crystal & symmetry & case & theory & volume [Å³ per atom] & lab value \\
\hline
SnNbPb2O6 & P4/mmm & - & SevenNet-0 (machine-learned potential) & 14.1 & - \\
AlSc5N6 & C2/m & +2.25% strain applied along the [100] axis & PET-OMAD-S+D3(BJ) (machine-learned potential) & 10.6 & - \\
B2 FeCo & - & - & revPBE & 11.8 & volume = 11.66 Å³/atom (diffraction) \\
hexagonal LaBr3 & P6_3/m & (0001) plane strained biaxially by -1.2% & vdW-DF2 & 33.6 & unstrained LaBr3 (P63/m): volume = 30.98 Å³/atom (diffraction) \\
SrAl2TiO6 & R32 & - & DFT (PBEsol) & 10.0 & - \\
MoWS4 & P-6m2 & - & rev-vdW-DF2 & 17.9 & - \\
AlSr3N3 & P6_3/m & - & DFT (PBEsol) & 18.8 & - \\
ZrNb2TaSi8 & C222 & +1.2% biaxial strain in the (001) plane & DFT (r2SCAN) & 15.3 & - \\
KCsClI & P4/mmm & - & LDA+U & 42.3 & - \\
MnMoSi2 & P21 & - & DFT (PBE) & 13.3 & - \\
BiInAu4 & R3 & -3% strain applied along the [0001] axis & DFT (LDA) & 19.7 & - \\
Co5Mn3 & Im-3m & - & DFT (PBEsol) & 11.1 & - \\
Ni2Hf3Si3 & Cmcm & (001) plane strained biaxially by -2% & DFT (PBEsol) & 14.5 & unstrained Ni2Hf3Si3 (Cmcm): volume = 15.35 Å³/atom (diffraction) \\
Al4Ga4As7Sb & Pm & - & DFT (PBEsol) & 23.5 & - \\
CrMo2WN4 & P3m1 & - & MACE-MPA-0 (machine-learned potential) & 9.7 & - \\
Mo2SSe3 & Pmn2_1 & (001) plane strained biaxially by -2.4% & rev-vdW-DF2 & 19.2 & - \\